Calculated properties

Sc12MnCoTe4 in P-62m, hexagonal, +0.75% biaxial strain in the (0001) plane
functional: MACE-MPA-0 (machine-learned potential)
average volume per atom: 22 Å^3/atom

Ga3PAs2 in Imm2, orthorhombic
functional: SevenNet-0 (machine-learned potential)
average volume per atom: 23 Å^3/atom

cubic BN
functional: LDA
average volume per atom: 6 Å^3/atom
measured: volume 5.91 Å³/atom (diffraction)

Ti3AlC2 MAX phase, +1% biaxial strain in the (0001) plane
functional: PBEsol
average volume per atom: 13 Å^3/atom

NbGe2 in I4/mmm, tetragonal, at 3 GPa
functional: PBEsol
average volume per atom: 16 Å^3/atom

rhombohedral KNbO3, +2% uniaxial strain along [0001]
functional: LDA
average volume per atom: 13 Å^3/atom
measured: unstrained KNbO3 (P4mm): volume 12.98 Å³/atom (diffraction)

Pb5STe4 in I4/mmm, tetragonal
functional: PET-MAD-S 1.6 (machine-learned potential)
average volume per atom: 34 Å^3/atom

Na2SiO3 in Cmc2_1, orthorhombic
functional: PBE
average volume per atom: 13 Å^3/atom
measured: volume 12.58 Å³/atom (diffraction)

Cd2ZnSe3 in I-4m2, +3% biaxial strain in the (001) plane
functional: Stillinger-Weber (force field)
average volume per atom: 27 Å^3/atom

Nb2C in P-3m1
functional: r2SCAN
average volume per atom: 14 Å^3/atom

Ti3Ta5C4 in P3m1, -2% biaxial strain in the (0001) plane
functional: r2SCAN
average volume per atom: 13 Å^3/atom

B35 FeGe, no spin
functional: LDA
average volume per atom: 13 Å^3/atom
measured: FeGe (P213): volume 12.89 Å³/atom (diffraction)